Simulation summary

DFT-LDA predicts that rhombohedral Ga4PSb3 (R3m) has a volume of 26 Å³ per atom.

DFT-LDA predicts that FeAl (Pm-3m) has a volume of 11 Å³ per atom. Measurements on FeAl (Pm-3m) find a volume of 12.32 Å³/atom (diffraction).

HSE predicts that tetragonal TiNbAu (P4/nmm) ([100] axis strained uniaxially by +2.4%) has a volume of 17 Å³ per atom.

r²SCAN predicts that monoclinic PbSiGe2 (C2/m) has a volume of 26 Å³ per atom.

DFT-LDA predicts that pyrite-type PdN2 has a volume of 9 Å³ per atom.

GFN1-xTB (tight binding) predicts that Ge-I has a volume of 24 Å³ per atom. Experiment gives Ge (Fd-3m) a volume of 22.64 Å³/atom (298 K, diffraction).

HSE predicts that rhombohedral Na3LuBr6 (R3) has a volume of 31 Å³ per atom.

PET-MAD-S 1.6 (machine-learned potential) gives tetragonal AgCu5 (P4/mmm) (under an applied pressure of 5 GPa) a volume of 12 Å³ per atom.

vdW-DF-cx predicts that WSeTe (C2/m) has a volume of 23 Å³ per atom.

OFR2 predicts that hexagonal Ta2SiC (P6_3/mmc) has a volume of 14 Å³ per atom.

rVV10 gives cubic ScYIr4 (F-43m) a volume of 18 Å³ per atom.

GGA-PBEsol gives orthorhombic Li2PdF3Br (Amm2) a volume of 14 Å³ per atom.

r²SCAN gives Cs2CaMgAs2 (P-4m2) a volume of 34 Å³ per atom.

MACE-MPA-0 (machine-learned potential) gives tetragonal TiW2Pt2Al3 (P4mm) a volume of 15 Å³ per atom.

SCAN predicts that rhombohedral CsBiS2 (R3m) has a volume of 31 Å³ per atom.

HISS predicts that cubic Ag3SbO4 (P-43n) has a volume of 16 Å³ per atom.

DFT-LDA predicts that orthorhombic Ti3WPd2 (Cmmm) (under an applied pressure of 3 GPa) has a volume of 15 Å³ per atom.

r²SCAN gives triclinic AgZn3InS5 (P1) (under an applied pressure of 3 GPa) a volume of 21 Å³ per atom.

PET-OMAD-S (machine-learned potential) gives rhombohedral Cd8S6SeTe (R3m) ([0001] axis strained uniaxially by +2%) a volume of 26 Å³ per atom.

HSE predicts that monoclinic Sc6AsP2S3 (C2/m) has a volume of 18 Å³ per atom.

rev-vdW-DF2 predicts that HfZrS4 (P-3m1) has a volume of 22 Å³ per atom.

SOGGA11 predicts that rhombohedral AlBN2 (R3m) has a volume of 8 Å³ per atom.

HSE predicts that cubic W3Rh (Fm-3m) has a volume of 15 Å³ per atom.

PET-OMat-S (machine-learned potential) predicts that monoclinic Cd2SnHgS2Te2 (Cm) has a volume of 33 Å³ per atom.